First-principles data

Formula & Symmetry & Case & Method & Remark & Computed band gap [eV] & experiment \\
\hline
Zn$_5$SSe$_3$Te & Imm2 & +1.6% (001) biaxial strain & HSEsol & - & 1.87 & - \\
AlGaHfMoO8 & Cm & -2.4% biaxial strain in the (010) plane & HSE06@PBE & - & 3.56 & - \\
GaB4N3As2 & Cm & - & r2SCAN+rVV10 & - & 0.93 & - \\
rock-salt BaS & Fm$\bar{3}$m & [001] axis strained by +2%, remaining dimensions unchanged & GW (G0W0 from PBE) & - & 3.43 & unstrained BaS (Fm-3m): band gap = 3.78 eV \\
LiZnF$_3$ & Cmcm & under 16 GPa & PBE0@PBE & - & 8.13 & - \\
SnSiO4 & P2 & +2% biaxial strain in the (001) plane, other dimensions held & GGA-PBE & - & 2.61 & - \\
wurtzite InAs & P6$_3$mc & - & HSE & - & 0.18 & InAs (wurtzite, P63mc): band gap = 0.44 eV (nanostructure, 300 K, polarized photocurrent spectroscopy) \\
Ge5Si3 & Cm & -4.5% biaxial strain in the (001) plane & DFT-LDA & - & 0.00 & - \\
TiNbC$_2$ & P4/mmm & (001)-plane biaxial strain: +4.5%, cell clamped out of plane & optB88-vdW & - & 0.00 & - \\
AlCu & R-3m & +1% uniaxial strain along [0001] & AM05 & - & 0.00 & unstrained AlCu (body-centered orthorhombic): band gap = 0 eV (metallic, no gap) \\
MgZnO2 & R-3m & +2% uniaxial strain along [0001] & PBEsol+D3 & - & 2.30 & Mg0.5Zn0.5O (alloy): band gap = 4.5 eV (film, metastable solid solution) \\
zinc-blende CdO & - & - & PW91 & - & 0.00 & CdO (Fm-3m): optical gap = 2.3 eV (direct) \\
Cd$_4$SSe$_2$Te & Pmm2 & - & PBE0@PBE & - & 2.03 & - \\
GaAlAsSb & P3m1 & at 1 GPa & PBEsol+D3(BJ) & - & 0.41 & - \\
demicheleite-(Cl) (BiSCl) & - & uniaxial strain ε = -3% along [010] & HSE06@PBE & - & 2.54 & unstrained BiSCl (Pnma): band gap = 1.89 eV (experimental value quoted from Springer Materials) \\
LaRu$_2$Cd$_2$B & P4/mmm & - & GGA-PBE & - & 0.00 & - \\
forsterite (Mg$_2$SiO$_4$) & Pnma & uniaxial strain ε = -3% along [100] & GGA-PBEsol & - & 4.71 & unstrained Mg2SiO4 (forsterite, Pnma): optical gap = 7.5 eV (single crystal, onset of absorption, possibly excitonic, band gap may be higher, optical transmission) \\
ordered Cd$_{0.5}$Zn$_{0.5}$Te & P3m1 & - & GGA-PBE & - & 0.63 & - \\
AlB3N4 & Pmm2 & - & HSE06@PBE & - & 4.07 & - \\
In2BN2As & Imm2 & - & GGA-PBE & - & 0.00 & - \\
Mn2NiS2Se & P3m1 & - & GGA-PBE & doubtful & 0.00 & - \\
HfNbC$_2$ & P$\bar{6}$m2 & lattice fixed to that of TaNbC$_2$ & SCAN & - & 0.00 & - \\
ordered Ge$_{0.5}$Si$_{0.5}$C & R3m & - & HSE06@PBE & - & 2.28 & - \\
monoclinic InGaAl5As7 & Cm, No. 8 & +1% uniaxial strain along [010] & vdW-DF-C09 & - & 1.15 & - \\
Be$_3$ZnO$_4$ & I$\bar{4}$2m & - & GW (G0W0 from PBE) & - & 6.83 & - \\
ordered Ge$_{0.5}$Si$_{0.5}$O$_2$ & P2/c & +2% (001) biaxial strain & PBE+D3(BJ) & - & 2.45 & - \\
tetragonal HfO$_2$ & - & (001)-plane biaxial strain: -3%, cell clamped out of plane & HSE06@PBE & - & 6.34 & unstrained HfO2 (phase not stated): band gap = 6.0 eV \\
trigonal kalsilite (KAlSiO$_4$) & - & -2% (0001) biaxial strain & GGA-PBEsol & - & 4.66 & - \\
ordered InP$_{0.4}$Sb$_{0.6}$ & Imm2 & uniaxial strain ε = -1% along [010] & GGA-PBEsol & - & 0.00 & - \\
ScBiSb$_2$Te$_6$ & - & free-standing 2D crystal, ε$_{biax}$ = +0.5% in plane & HSE & - & 1.23 & - \\
La2YAl3O9 & P4/mmm & - & HSE06@PBE & - & 4.96 & - \\
Ge3Si3N8 & Imm2 & +3% biaxial strain in the (001) plane & PBE+D3 & - & 1.90 & - \\